First-principles data

We ran r2SCAN on pyrite-type N2Si (+2.4% uniaxial strain along [001]) and found that its mean atomic volume is 7.4 Å³/atom.
We ran PBEsol on Fe7Pt (Cmmm) (+1% biaxial strain in the (010) plane) and found that its mean atomic volume is 11.9 Å³/atom.
When InNd6Ni2 (Immm, orthorhombic) is calculated with PBE, the mean atomic volume is 28.1 Å³/atom.
When Al4HgP4Te (R3m, rhombohedral) is calculated with MACE-MPA-0 (machine-learned potential), the mean atomic volume is 23.0 Å³/atom.
When antiperovskite Ca3OSn (at 0.5 GPa) is calculated with r2SCAN, the mean atomic volume is 22.3 Å³/atom. In the lab, Ca3OSn (Pm-3m) at ambient pressure shows a volume of 22.59 Å³/atom (diffraction).
When elemental ruthenium (+0.75% uniaxial strain along [11-20]) is calculated with LDA, the mean atomic volume is 13.1 Å³/atom. Experimentally, unstrained Ru (P63/mmc) has a volume of 13.55 Å³/atom (diffraction).
When C6H8N2O2 (P2_1/c, monoclinic) (-1% biaxial strain in the (010) plane) is calculated with HSE06+D3, the mean atomic volume is 8.5 Å³/atom. Experimentally, unstrained C6H8N2O2 (P21/c) has a volume of 8.64 Å³/atom (173 K, diffraction).
We ran PBEsol on KMnCl3 (Pm-3m) (at 1 GPa) and found that its mean atomic volume is 23.2 Å³/atom.